{"compound": "BaZnOS", "space_group": "P3m1", "system": "(11-20) surface, 4.0 Å film", "method": "r²SCAN", "electron affinity [eV]": 1.3}
{"compound": "BaHg2", "space_group": "Imma, no. 74", "method": "BLYP", "density of states within about 0.4 eV of the Fermi level [states/eV per atom]": 0.639}
{"compound": "B5P2AsSb2", "space_group": "C2, no. 5", "system": "substitutional Se impurity at the Sb site, 1 of 8 replaced", "method": "r²SCAN", "lattice constant a [Å]": 10.84, "lattice constant b [Å]": 4.845, "lattice constant c [Å]": 7.654, "mean distance from the doped site to its 4 nearest neighbours [Å]": 2.182, "change in volume per atom [%]": -1.028}
{"compound": "SrCuNiF6", "space_group": "C2, no. 5", "method": "TASK", "largest spin moment on one atom [μB]": 1.798}
{"compound": "LiSbO3", "space_group": "R-3c", "method": "revTPSS", "computed band gap [eV]": 2.4}
{"compound": "RuNiAl12", "space_group": "Amm2, no. 38", "system": "neutral native Ni interstitial, 28-atom supercell", "method": "r²SCAN", "largest shift of a host atom [Å]": 0.591}
{"compound": "Zr4NiCu", "space_group": "P4/mcc, no. 124", "system": "neutral Cu on the Zr site, 24-atom supercell", "method": "r2SCAN+SOC", "density of states within about 0.4 eV of the Fermi level [states/eV per atom]": 1.053}
{"compound": "Ti2V3Si4(0 1 0) surface", "space_group": "P21/c, no. 14", "system": "6.4 Å slab", "method": "SevenNet-0 (machine-learned potential)", "surface energy [J/m²]": 2.3}
{"compound": "chalcopyrite CuInS2", "space_group": "I-42d", "method": "PET-OMat-S (machine-learned potential)", "elastic constant C44 [GPa]": 36.30, "Poisson's ratio (Hill average)": 0.330, "longitudinal speed of sound in a polycrystal [km/s]": 4.586, "transverse speed of sound in a polycrystal [km/s]": 2.311, "elastic Debye temperature [K]": 276.5, "measured": "Debye temperature 273 K (T -> 0 K)"}
{"compound": "scheelite-type ScVO4", "space_group": "I41/a", "system": "Na substituting for Sc, 1 in 4", "method": "HSE12", "remark": "doubtful", "computed widest gap near the Fermi level [eV]": 1.994, "measured": "undoped ScVO4 (I41/amd): optical gap 3.49 eV (77 K, lowest band of the luminescence excitation spectrum)"}
{"compound": "V2Co2Au", "space_group": "P4/mbm, no. 127", "system": "neutral Co on the Au site, 30-atom simulation cell, with respect to the elemental phases", "method": "r²SCAN", "remark": "doubtful: the cells may be in different spin or electronic states, so their differences needn't come from the stated change", "formation energy [eV]": 0.0}
{"compound": "BaNiGe(0 0 1) surface", "space_group": "Cmce, no. 64", "system": "15.4 Å slab", "method": "r²SCAN", "density of states within about 0.2 eV of the Fermi level [states/eV per atom]": 0.830}
{"compound": "BaSn2Te3", "space_group": "Pmc21", "method": "GGA-PBEsol", "formation energy [eV per atom]": -0.7}
{"compound": "La2MoO6", "space_group": "I41/acd, no. 142", "system": "substitutional Ru impurity at the Mo site, 1 of 4 replaced", "method": "vdW-DF2", "net spin moment of the cell [μB]": 2.001, "largest spin moment on one atom [μB]": 1.064}
{"compound": "Ti8CuNi2Pt", "space_group": "I4/mmm, no. 139", "method": "AM05", "formation energy [eV per atom]": -0.4}
{"compound": "SnSi5", "space_group": "Cmc21, no. 36", "system": "neutral Si on the Sn site, 36-atom supercell, Si-rich conditions", "method": "PET-OMat-S (machine-learned potential)", "formation energy [eV]": 0.6}
{"compound": "LaVO4", "space_group": "I41/a", "system": "(001) surface, 14.8 Å film", "method": "LDA", "electron affinity [eV]": 4.1}
{"compound": "Ru2RhCoAl4", "space_group": "R3m, no. 160", "system": "substitutional Cu impurity at the Ru site (8-fold site), 1 of 8 replaced", "method": "AM05", "remark": "doubtful: it includes the strain energy of another functional's geometry", "substitution energy [eV]": 0.3}
{"compound": "marcasite-type RuP2", "space_group": "Pnnm", "method": "HSE", "computed band gap [eV]": 1.1, "measured": "optical gap 1.0 eV (ceramic, 298 K, approximate, sintered, diffuse reflectance)"}
{"compound": "Sc3IrGa2Al3", "space_group": "P-62m, no. 189", "method": "PET-OMat-S (machine-learned potential)", "lowest optical phonon at the zone centre (negative if imaginary) [cm⁻¹]": 120.2}
{"compound": "Fe3S4", "space_group": "C2/m", "method": "GGA-PBEsol", "remark": "doubtful: it relaxed to a cell whose proportions differ from the given one's by over 8%", "volume [Å³ per atom]": 13, "measured": "Fe3S4 (R-3m): volume 17.13 Å³/atom (diffraction)"}
{"compound": "Ta2NbAsP2(0 1 0) surface", "space_group": "Amm2, no. 38", "system": "10.0 Å slab", "method": "GGA-PBEsol", "work function [eV]": 4.2}
{"compound": "BaSrLa2Co4O10", "space_group": "I4/mmm, no. 139", "method": "GGA-PBEsol", "remark": "doubtful", "formation energy [eV per atom]": -2.1}
{"compound": "CsTl4I5(0 0 1) surface", "space_group": "Immm, no. 71", "system": "12.5 Å slab", "method": "GAM", "remark": "doubtful: it includes the strain energy of another functional's geometry", "surface energy [J/m²]": 0.1}